Compound, Symmetry, experiment, Theory, Result
CuCsO2, Cmcm, "a = 5.22, b = 12.19, c = 5.43 Å (diffraction, on the paper's own axes)", DFT-r2SCAN, lattice constant a 5.324 Å; lattice constant b 12.16 Å; lattice constant c 5.418 Å; density 4.326 g/cm³; mean distance to the nearest neighbour 2.104 Å
Mg2SrAs2, P-3m1, -, DFT-PBEsol, lattice constant a 4.399 Å; lattice constant c 7.342 Å; density 3.860 g/cm³; mean distance to the nearest neighbour 2.770 Å; shortest distance from As to its first shell of neighbours 2.669 Å; longest distance from As to its first shell of neighbours 2.717 Å